| compound | space group | case | theory | remark | result | experimental value |
|---|---|---|---|---|---|---|
| VWSi4 | Cmmm | (010) surface, 11.7 Å film | PBEsol | - | work function φ 4.37 eV | - |
| AgO4I(1 0 0) surface | I-42m | thickness t = 7.8 Å | PBEsol | - | CBM depth below vacuum 6.37 eV | - |
| Cs2LiGaH4F2 | C2/m | - | r2SCAN | - | ε∞ (isotropic average) 2.879; directionally averaged long-wavelength refractive index 1.697 | - |
| Be24HfMn | C2/m | Ge_Be center (site 5 of 10), site fraction 1/24 | PBEsol | - | density of electronic states g(E) within roughly 0.4 eV on either side of the Fermi level 0.195 states/eV per atom; spin polarisation in the vicinity of the Fermi level -0.67 %; M_tot per cell 1.954 μ_B; largest atomic spin magnetic moment 2.256 μ_B | - |
| MgCd3Zn2S6 | P3m1 | Mg_S (q = 0) center (site 4 of 6), 36-atom host supercell | PBE | - | mean outward displacement of first-shell atoms from the defect site 0.907 Å; largest displacement of a host atom 1.503 Å | - |
| titanium trialuminide (TiAl3) | Cmmm | V_Al (q = 0) center (next to 10 Al and 2 Ti), 36-atom supercell, Ti-rich conditions | PBEsol | - | E_form 0.38 eV | - |
| sodium tetraselenophosphate (Na3PSe4) | P-421c | (1 0 0) surface, thickness t = 11.1 Å | PBE | - | average nearest-neighbor distance 2.515 Å; distance between the top and bottom atomic planes of the slab 10.24 Å; minimum distance between any two atoms 2.212 Å | - |
| Cd3Zn2S3Se2(11-20) surface | R3m | thickness t = 4.0 Å | r2SCAN | - | surface energy σ 0.33 J/m2 | - |
| WMoN2 | P3m1 | S substituting for N (site 3 of 4), under -1.6% of biaxial strain in the (0001) plane, 6.25% S | PBE | - | density of electronic states g(E) within roughly 0.4 eV on either side of the Fermi level 0.415 states/eV per atom | - |
| YInAlGaO6 | R3 | Zn_In center, site fraction 1/4 | PBE | - | M_tot per cell 1 μ_B; largest atomic spin magnetic moment 0.136 μ_B | - |
| ellisite (Tl3AsS3) | R3m | - | PBE | - | cell volume per atom 29.2 Å³ per atom | volume = 26.41 Å³/atom (diffraction) |
| germanium phosphide (GeP) | C2/m | two-dimensional (2D) nanosheet, 1 monolayer | MACE-MPA-0+D3(BJ) (machine-learned potential) | - | enthalpy of formation 0.12 eV atom⁻¹ | - |
| α-MoSi2 | I4/mmm | (001) surface, 11.7 Å film | PBEsol | - | surface energy σ 2.62 J/m2 | - |
| tin(IV) sulfide (SnS2) | I-42d | - | PBEsol | - | cell volume per atom 27.3 Å³ per atom | - |
| Ge3Si3N8 | Pm | Bi_Si center (site 1 of 3), site fraction 1/6 | PBEsol | - | a 7.911 Å; unit cell dimension b 3.068 Å; c 7.966 Å; average distance from the dopant site to its 4 nearest neighbors 2.119 Å; volume change per atom 6.253 % | - |
| frankdicksonite (barium fluoride) | - | (1 1 1) surface, thickness t = 18.0 Å | PBE | - | average nearest-neighbor distance 2.691 Å; distance between the top and bottom atomic planes of the slab 16.09 Å; minimum distance between any two atoms 2.674 Å | - |
| Sn4S5Se3 | Pm | two-dimensional (2D) nanosheet, 1 monolayer | LDA | doubtful | CBM depth below vacuum 5.46 eV | - |
| TiAsTe | Immm | - | PET-OMAD-S (machine-learned potential) | - | enthalpy of formation -0.75 eV atom⁻¹ | - |
| HfWTe8(1 0 0) surface | P422 | thickness t = 13.0 Å | PBEsol | - | density of electronic states g(E) within roughly 0.2 eV on either side of the Fermi level 0.579 states/eV per atom | - |
| Fe2Co3PtNi2 | Pmmm | - | AM05 | - | density of electronic states g(E) within roughly 0.4 eV on either side of the Fermi level 0.935 states/eV per atom; spin polarisation in the vicinity of the Fermi level -43.26 %; largest atomic spin magnetic moment 2.792 μ_B | - |
| Pb2TeS | P4/mmm | - | LDA | doubtful: it includes the strain energy of another functional's geometry | mixing energy relative to PbS and PbTe in the Fm-3m structure 89.49 meV/atom | - |
| SbBN2 | P-3m1 | O_N center (next to 3 Sb), site fraction 1/16 | rev-vdW-DF2 | - | ΔE_sub -3.00 eV | - |
| SnGeSTe(0 1 0) surface | Cm | thickness t = 6.3 Å | PBE | - | ionisation energy 4.66 eV | - |
| Mg4PBr5(10-10) surface | P-62m | thickness t = 6.8 Å | PBE | - | ionisation energy 5.77 eV | - |